First-principles data

At the SevenNet-0 (machine-learned potential) level, tetragonal Pd4Mg3Al [P4/mmm] (P4/mmm atomic arrangement with 33% mixed pairs) shows a cell volume per atom of 15.8 A^3/atom.
At the DFT-PBEsol level, monoclinic MnTi2S4 [C2/m] (under an applied pressure of 2 GPa) shows a cell volume per atom of 15.2 A^3/atom.
At the DFT-PBEsol level, tetragonal YMn2SnSi [I4mm] (ε_[110] = +2%, uniaxial) shows a cell volume per atom of 17.5 A^3/atom.
At the r2SCAN+SOC level, Sc2PbSb [Cmcm] shows a cell volume per atom of 25.3 A^3/atom.
At the DFT-r2SCAN level, LaSb [P4/mmm] shows a cell volume per atom of 30.5 A^3/atom. When LaSb (Fm-3m) is measured, the volume is 34.35 Å³/atom (diffraction).
According to TM, ZrNi2Si2 [I4/mmm] has a cell volume per atom of 13.4 A^3/atom. As measured, it has a volume of 13.61 Å³/atom (diffraction).
At the SevenNet-0 (machine-learned potential) level, monoclinic K7Au5Sb4O16 [P2] shows a cell volume per atom of 16.9 A^3/atom.
At the DFT-PBEsol level, hexagonal NpBr3 (neptunium tribromide) [P63/m] shows a cell volume per atom of 28.6 A^3/atom. As measured, it has a volume of 29.73 Å³/atom (diffraction).
At the DFT-PBEsol level, tetragonal ordered Cd0.4Mg0.6Se [I-4m2] shows a cell volume per atom of 27.0 A^3/atom.
According to DFT (LDA), triclinic CH3N3O2Se [P-1] (under an applied pressure of 4 GPa) has a cell volume per atom of 9.5 A^3/atom.
At the DFT-PBEsol level, orthorhombic K2UO4 (potassium uranate) [Cmmm] shows a cell volume per atom of 21.0 A^3/atom. When K2UO4 (I4/mmm) is measured, the volume is 17.62 Å³/atom (diffraction).
At the DFT-r2SCAN level, tetragonal RuIn3 [P42/mnm] (+3% (110) biaxial strain) shows a cell volume per atom of 23.5 A^3/atom.
According to AM05+U, hexagonal NpCl3 (neptunium trichloride) [P63/m] has a cell volume per atom of 25.5 A^3/atom. In the lab, it shows a volume of 25.36 Å³/atom (diffraction).
According to r2SCAN+SOC, tetragonal AuInSb [I4mm] has a cell volume per atom of 23.2 A^3/atom.
According to DFT-r2SCAN, trigonal ordered Sr0.25Ca0.75Au [P3m1] has a cell volume per atom of 30.6 A^3/atom.
At the rVV10 level, triclinic HfSnSe4 [P-1] shows a cell volume per atom of 27.0 A^3/atom.
According to MS1, trigonal Al6NP4As [P3m1] (under an applied pressure of 4 GPa) has a cell volume per atom of 18.6 A^3/atom.
According to DFT-HSE06, Cs4ZnCdSb2H2 [Pm] has a cell volume per atom of 38.1 A^3/atom.
According to PET-OMAD-S (machine-learned potential), tetragonal Ru2Al3 [I4/mmm] (-1% (001) biaxial strain) has a cell volume per atom of 13.3 A^3/atom.
At the DFT-r2SCAN level, monoclinic Pd2Cu2Sn [C2/m] (+2% (001) biaxial strain) shows a cell volume per atom of 14.9 A^3/atom.
At the rVV10 level, rhombohedral Sr3Bi2O4Te2 [R-3m] shows a cell volume per atom of 22.4 A^3/atom.
At the DFT-PBEsol level, Mn4Cu3Al [Immm] shows a cell volume per atom of 11.2 A^3/atom.
At the DFT-HSE06 level, tetragonal NiZnC4N4 [P42/mcm] (under an applied pressure of 9 GPa) shows a cell volume per atom of 14.1 A^3/atom.
At the DFT-r2SCAN level, triclinic In2GaBNP3 [P1] shows a cell volume per atom of 17.5 A^3/atom.